First-principles data

Compound	Symmetry	System	Theory	Result	expt.
Rb₂B₂Se₇	P1̄	-	HSE06	calculated largest eigenvalue gap in the neighborhood of the Fermi level 2.835 eV; calculated highest occupied to lowest unoccupied eigenvalue gap 2.835 eV	-
ordered Ga₀.₄Al₀.₆N	R3m	-	DD-RSH-CAM	calculated largest eigenvalue gap in the neighborhood of the Fermi level 4.938 eV; calculated highest occupied to lowest unoccupied eigenvalue gap 4.938 eV	Ga0.4Al0.6N (alloy, wurtzite, P63mc): band gap = 4.72 eV (film, 295 K, optical transmission)
potassium rhodium oxide KRhO₂	R3̄m	-	r2SCAN	calculated largest eigenvalue gap in the neighborhood of the Fermi level 1.751 eV; calculated highest occupied to lowest unoccupied eigenvalue gap 1.751 eV	-
magnesium manganese selenide Mg₂₅Mn₂Se₂₇	I4̄m2	middle pair	PBEsol	calculated largest eigenvalue gap in the neighborhood of the Fermi level 1.890 eV; calculated highest occupied to lowest unoccupied eigenvalue gap 1.890 eV	-
Sn₄HfS₆Se₄	P3m1	Vac_S⁰ defect (site 3 of 6), supercell size: 45 atoms	HSE06+D3(BJ)	calculated largest eigenvalue gap in the neighborhood of the Fermi level 1.052 eV; calculated highest occupied to lowest unoccupied eigenvalue gap 1.052 eV	-
Ba2AuO2Cl	R-3m	-	HSE06	calculated largest eigenvalue gap in the neighborhood of the Fermi level 3.635 eV; calculated highest occupied to lowest unoccupied eigenvalue gap 3.635 eV	-
ordered Sc₁.₅Al₁.₅NO₃	C2/m	Vac_Sc⁰ defect (6-fold site), supercell size: 28 atoms	HSE06	calculated largest eigenvalue gap in the neighborhood of the Fermi level 1.324 eV; calculated highest occupied to lowest unoccupied eigenvalue gap 0.994 eV; total spin magnetic moment of the cell 3 μ_B; maximum atom-resolved spin moment 0.681 μ_B	-
Cd5ZnSe4Te2	Cm	neutral Te vacancy (next to 2 Cd and 2 Zn), 36-atom cell	HISS+SOC	calculated largest eigenvalue gap in the neighborhood of the Fermi level 1.708 eV; calculated highest occupied to lowest unoccupied eigenvalue gap 1.708 eV	-